BiTaO4 (Pnna) (on the r2SCAN structure) was studied in QSGW with the vertex, where its computed least direct gap equals 5.56 eV. As measured, BiTaO4 (P-1) has a band gap of 3.06 eV (powder, UV-vis diffuse reflectance). zircon (ZrSiO₄) was studied in BLYP, where its computed least direct gap equals 4.65 eV. Within HISS, CuN₃ (I4₁/a, No. 88) (r²SCAN-relaxed geometry) is found to have a computed least direct gap of 2.80 eV. Experiment gives it a band gap of 4.17 eV. Within r2SCAN0, NaInSe₂ (R3̄m, No. 166) is found to have a computed least direct gap of 3.13 eV. Within mBJ, Zn₃In₂S₆ (P3m1, No. 156) (geometry: r2SCAN-rVV10) is found to have a computed least direct gap of 0.56 eV. When it is measured, the band gap is 2.8 eV (optical absorption). Within r2SCAN, alpha′-NaV₂O₅ is found to have a computed least direct gap of 0.89 eV. Measurements on it find an optical gap of 0.9 eV (single crystal, 300 K, ellipsometry). Within DD-RSH-CAM with spin-orbit coupling, InPS4 (I-4) (on the r2SCAN structure) is found to have a computed least direct gap of 4.36 eV. In experiments on InPS4 (I-4), the band gap is 3.44 eV. Within G₀W₀@r2SCAN, CsYCdSe₃ (Cmcm, No. 63) (geometry: r2SCAN-rVV10) is found to have a computed least direct gap of 3.78 eV. When CsYCdSe3 (Cmcm) is measured, the optical gap is 2.54 eV (for light along the 11.1 Å axis, at an unstated temperature, by optical absorption, on a single crystal). Cs₂AgSbCl₆ double perovskite (geometry: r2SCAN-rVV10) was studied in G₀W₀@r2SCAN, plus r2SCAN's shift by spin-orbit coupling, where its computed least direct gap equals 3.80 eV. Within G₀W₀@HSE06, SrTa₂O₆ (Pnma, No. 62) (r²SCAN-relaxed geometry) is found to have a computed least direct gap of 5.68 eV. In experiments on it, the band gap is 4.4 eV (orthorhombic). Within revPBE, SbSBr (Pnma, No. 62) (remark: it relaxed far from the starting structure) is found to have a computed least direct gap of 1.95 eV. When SbSBr (Pnma) is measured, the band gap is 2.2 eV. Within HSE06, rutile MgF₂ (P4₂/mnm, No. 136) is found to have a computed least direct gap of 9.39 eV. As measured, MgF2 (P42/mnm) has a band gap of 12.4 eV (reflectance). α-Na2B4O7 (P-1) was studied in SCAN, where its computed least direct gap equals 5.27 eV. KSbSe₂ (P1̄, No. 2) (geometry: r2SCAN-rVV10) was studied in B3LYP, where its computed least direct gap equals 2.53 eV. wurtzite MgTe (geometry: r2SCAN-rVV10) was studied in CAM-B3LYP, where its computed least direct gap equals 5.99 eV. When MgTe (P63mc) is measured, the band gap is 3.49 eV (β, wurtzite, direct). Within PBE0, Ba₂B₆O₉(OH)₄ (P2₁, No. 4) is found to have a computed least direct gap of 7.92 eV.